Simulation summary

Formula & Symmetry & System & Theory & Remark & Result & experiment \\
\hline
FeNi & R-3m & - & PBEsol & - & lattice constant a 2.472 Å; lattice constant c 12.21 Å; density 8.830 g/cm³; mean distance to the nearest neighbour 2.472 Å; shortest distance from Ni to another atom 2.472 Å & FeNi (tetrataenite, P4/mmm): density = 8.275 g/cm³ (calculated from cell) \\
GeSn2N4 & Pm & under an applied pressure of 2 GPa & PBEsol & - & lattice constant a 8.399 Å; lattice constant b 3.290 Å; lattice constant c 8.384 Å; density 5.976 g/cm³; mean distance to the nearest neighbour 1.933 Å; shortest distance from Sn to its first shell of neighbours 1.996 Å & - \\
SnSe (tin selenide) & - & atomically thin sheet & PBEsol & - & lattice constant a 4.225 Å; lattice constant b 4.227 Å; mean distance to the nearest neighbour 2.691 Å; height between the outermost atoms 2.706 Å & - \\
Cd4PTe2Br & Pmm2 & +0.8% axial strain in the [100] direction & PBE & - & lattice constant a 4.594 Å; lattice constant b 9.355 Å; lattice constant c 6.354 Å; density 4.960 g/cm³; mean distance to the nearest neighbour 2.659 Å; shortest distance from Te to its first shell of neighbours 2.778 Å & - \\
Ag6GaSb & Pmm2 & - & PBEsol & - & lattice constant a 4.695 Å; lattice constant b 5.943 Å; lattice constant c 5.033 Å; density 9.918 g/cm³; mean distance to the nearest neighbour 2.863 Å & - \\
Cu3Au-type Pt3Mn & - & opposite spins on successive (001) layers & PBE & - & lattice constant a 3.927 Å; density 17.55 g/cm³; mean distance to the nearest neighbour 2.771 Å & Pt3Mn (Pm-3m): a = 3.897 Å (diffraction) \\
beta-tungsten monoboride & Cmcm & under an applied pressure of 20 GPa & r2SCAN & - & lattice constant a 3.111 Å; lattice constant b 8.334 Å; lattice constant c 3.044 Å; density 16.38 g/cm³; mean distance to the nearest neighbour 2.059 Å; shortest distance from B to its first shell of neighbours 1.833 Å & WB (oC8, Cmcm): a = 3.19 Å (on the paper's own axes); WB (β, Cmcm) at ambient pressure: density = 16 g/cm³ \\
LiCuCl2 & R-3m & at 9 GPa & r2SCAN & - & lattice constant a 3.466 Å; lattice constant c 16.70 Å; density 4.054 g/cm³; mean distance to the nearest neighbour 2.431 Å & - \\
lithium zinc indium selenide (LiZn2InSe4) & I-42m & under an applied pressure of 0.5 GPa & PBE & - & lattice constant a 5.816 Å; lattice constant c 11.73 Å; density 4.759 g/cm³; mean distance to the nearest neighbour 2.507 Å; mean distance from the Li site to its 4 nearest neighbours 2.511 Å & - \\
barium tungsten sulfide (Ba3WS6) & Fm-3m & - & PBE & - & lattice constant a 10.54 Å; density 4.468 g/cm³; mean distance to the nearest neighbour 2.699 Å & - \\
potassium gold gallium chloride (K2AuGaCl6) & Fm-3m & - & PBEsol & - & lattice constant a 10.02 Å; density 3.681 g/cm³; mean distance to the nearest neighbour 2.650 Å & - \\
lanthanum iron nickel germanide (LaFeNi8Ge4) & Fmm2 & - & PBE & - & lattice constant a 11.27 Å; lattice constant b 11.34 Å; lattice constant c 11.81 Å & - \\
scandium iron germanide (Sc4Fe7Ge6) & Im-3m & - & PBE & - & lattice constant a 7.932 Å & - \\
PtAgCu3 intermetallic & Cm & - & PBE & - & lattice constant a 9.139 Å; lattice constant b 2.816 Å; lattice constant c 6.636 Å; density 11.75 g/cm³; mean distance to the nearest neighbour 2.577 Å; β of the conventional cell 125.2 ° & - \\
lithium strontium niobium oxide (Li2SrNb2O7) & I4/mmm & +2% isotropic strain within the (001) plane & PBE & - & lattice constant a 4.059 Å; lattice constant c 17.89 Å; density 4.500 g/cm³; mean distance to the nearest neighbour 2.057 Å; shortest distance from Nb to its first shell of neighbours 1.869 Å; longest distance from Nb to its first shell of neighbours 2.076 Å & unstrained Li2SrNb2O7 (I4/mmm): a = 3.958, c = 18.011 Å (diffraction) \\
calcium zinc oxide (CaZnO2) & R-3m & R-3m ordering, 25% unlike pairs & r2SCAN & - & lattice constant a 3.222 Å; lattice constant c 30.90 Å; density 4.930 g/cm³; mean distance to the nearest neighbour 2.246 Å & - \\
CrFeNi2P2 & P-62m & +1.5% biaxial strain in the (0001) plane & PBE & - & lattice constant a 5.904 Å; lattice constant c 6.829 Å; density 6.939 g/cm³; mean distance to the nearest neighbour 2.279 Å; shortest distance from Cr to its first shell of neighbours 2.377 Å; longest distance from Cr to its first shell of neighbours 2.710 Å & - \\
MnOsPtGa intermetallic & R3m & +1.5% axial strain in the [0001] direction & PBE & - & lattice constant a 4.305 Å; lattice constant c 10.78 Å; density 14.68 g/cm³; mean distance to the nearest neighbour 2.639 Å; shortest distance from Os to its first shell of neighbours 2.636 Å; longest distance from Os to its first shell of neighbours 2.715 Å & - \\
ZnSiN2 (zinc silicon nitride) & R3m & -1.6% isotropic strain within the (0001) plane & PBE & - & lattice constant a 3.040 Å; lattice constant c 15.79 Å; density 4.789 g/cm³; mean distance to the nearest neighbour 1.783 Å; shortest distance from N to its first shell of neighbours 1.658 Å; longest distance from N to its first shell of neighbours 2.119 Å & - \\
molybdenum zirconium selenide (MoZrSe4) & P-6m2 & -1% isotropic strain within the (0001) plane & rev-vdW-DF2 & - & lattice constant a 3.455 Å; lattice constant c 13.00 Å; density 6.218 g/cm³; mean distance to the nearest neighbour 2.617 Å; shortest distance from Se to its first shell of neighbours 2.573 Å; longest distance from Se to its first shell of neighbours 2.660 Å & - \\
tin zinc selenide (Sn4ZnSe5) & I4/mmm & - & PBEsol & - & lattice constant a 4.169 Å; lattice constant c 28.95 Å; density 6.171 g/cm³; mean distance to the nearest neighbour 2.731 Å; shortest distance from Se to its first shell of neighbours 2.541 Å; longest distance from Se to its first shell of neighbours 3.084 Å & - \\
HgS & P3121 & at 2 GPa & PBEsol & - & lattice constant a 3.839 Å; lattice constant c 9.407 Å; density 9.652 g/cm³; mean distance to the nearest neighbour 2.663 Å; shortest distance from Hg to its first shell of neighbours 2.663 Å; longest distance from Hg to its first shell of neighbours 2.797 Å & HgS (cinnabar, P3121) at ambient pressure: density = 8.09 g/cm³; HgS (α, cinnabar, P3121) at ambient pressure: a = 4.149, c = 9.495 Å \\
ordered Ge1.5Si1.5N4 & Cc & +3% isotropic strain within the (001) plane & PBEsol & - & lattice constant a 8.254 Å; lattice constant b 14.29 Å; lattice constant c 5.680 Å; density 4.108 g/cm³; mean distance to the nearest neighbour 1.781 Å; shortest distance from N to its first shell of neighbours 1.743 Å & - \\
Zn5Se2Te3 & I-4m2 & -1.5% uniaxial strain along [001] & PBE & - & lattice constant a 4.279 Å; lattice constant c 29.45 Å; density 5.344 g/cm³; mean distance to the nearest neighbour 2.575 Å; shortest distance from Se to its first shell of neighbours 2.527 Å; longest distance from Se to its first shell of neighbours 2.528 Å & - \\
GeBiInSe4 & I-4m2 & - & PBEsol & - & lattice constant a 5.680 Å; lattice constant c 10.99 Å; density 6.673 g/cm³; mean distance to the nearest neighbour 2.785 Å & - \\
HfZrS3Se & P3m1 & +3.6% isotropic strain within the (0001) plane & PBE+D3(BJ) & - & lattice constant a 3.774 Å; lattice constant c 11.46 Å; density 5.226 g/cm³; mean distance to the nearest neighbour 2.595 Å; shortest distance from Se to its first shell of neighbours 2.710 Å; longest distance from Se to its first shell of neighbours 2.710 Å & - \\
ordered Si0.5Sn0.5 & I-4m2 & under an applied pressure of 4 GPa & r2SCAN & - & lattice constant a 5.245 Å; lattice constant c 2.982 Å; density 5.943 g/cm³; mean distance to the nearest neighbour 2.726 Å; shortest distance from Si to its first shell of neighbours 2.726 Å; longest distance from Si to its first shell of neighbours 2.982 Å & - \\
ordered Ge0.5Si0.5O2 & P21 & - & LDA & - & lattice constant a 4.863 Å; lattice constant b 4.890 Å; lattice constant c 6.865 Å; density 3.350 g/cm³; mean distance to the nearest neighbour 1.667 Å; β of the conventional cell 90.11 ° & - \\
Ga3Al2BN6 & Cm & under an applied pressure of 2 GPa & PBEsol & - & lattice constant a 11.20 Å; lattice constant b 3.044 Å; lattice constant c 7.307 Å; density 4.952 g/cm³; mean distance to the nearest neighbour 1.791 Å; shortest distance from B to its first shell of neighbours 1.606 Å & - \\
Sc2InGaO6 & P-3m1 & -0.75% uniaxial strain along [0001] & PBE & - & lattice constant a 3.407 Å; lattice constant c 12.50 Å; density 4.897 g/cm³; mean distance to the nearest neighbour 2.082 Å; shortest distance from In to its first shell of neighbours 2.236 Å; longest distance from In to its first shell of neighbours 2.236 Å & - \\
Hg3Sb & Pmmm & at 2 GPa & PBEsol & doubtful: the cells may differ in a second way, such as a distortion that only some of them made, so their differences needn't come from the stated change & lattice constant a 3.172 Å; lattice constant b 5.447 Å; lattice constant c 5.447 Å; mean distance to the nearest neighbour 3.152 Å; shortest distance from Sb to its first shell of neighbours 3.152 Å; longest distance from Sb to its first shell of neighbours 3.172 Å & - \\
GeSi2O6 & C222 & +0.5% biaxial strain in the (001) plane & LDA & - & lattice constant a 5.136 Å; lattice constant b 9.030 Å; lattice constant c 5.611 Å; density 2.869 g/cm³; mean distance to the nearest neighbour 1.622 Å; shortest distance from O to its first shell of neighbours 1.607 Å & - \\